With PET-OMat-S+D3(BJ) (machine-learned potential), we obtain for Cd2STe in P-4m2 a bulk modulus of 48 GPa. With r²SCAN, we obtain for CaGa2As2 in R-3m a calculated band gap of 0.00 eV. With DFT-LDA, we obtain for a nanosheet of tungstenite (WS2) in P63/mmc (4L) an ionization energy of 5.31 eV. When WS2 (R3m) is measured, the ionisation energy is 5.74 eV (film, 1 layer). Calculations on a (001) slab of high-temperature clinoenstatite (MgSiO3) in C2/c (thickness t = 4.9 Å) with r²SCAN yield a surface energy of 1.22 J/m². Calculations on Rb4F2BrCl in P4/m with GGA-PBE yield a shear modulus (Hill average) of 6.45 GPa, a Young's modulus (Hill average) of 16.72 GPa and a highest zone-centre vibration of the computed cell of 213.2 cm⁻¹. Calculations on neutral H in an interstitial position in TaSSe in P63mc (24-site supercell) with rev-vdW-DF2 yield a density of states within about 0.4 eV of the Fermi level of 0.527 states/eV per atom. Calculations on a (010) slab of PdNiSi in Amm2 (thickness t = 11.2 Å) with r²SCAN (remark: doubtful: it includes the strain energy of another functional's geometry) yield a surface energy of 1.63 J/m². Calculations on N substituting for C in Nb2C in P-3m1 (doped with 11.1% nitrogen) with GGA-PBEsol yield a density of states within about 0.4 eV of the Fermi level of 0.470 states/eV per atom. With GGA-PBE, we obtain for a (11-20) slab of GeSi5 in P3m1 (3.9 Å film with H-terminated surfaces) an ionization energy of 5.10 eV. With rVV10, we obtain for Sn2GeZnO4 in Pm a hole mass (harmonic mean over directions) of 0.704 m_e. With HSE06@PBE, we obtain for a (110) slab of SnGeSe2 in Cmc21 (thickness t = 12.5 Å) a calculated smallest direct gap of 1.560 eV. Calculations on a sheet of Sb4Se3Te3 in P-1 (1 layer) with PBE+D3(BJ) yield a formation energy of -0.10 eV per atom.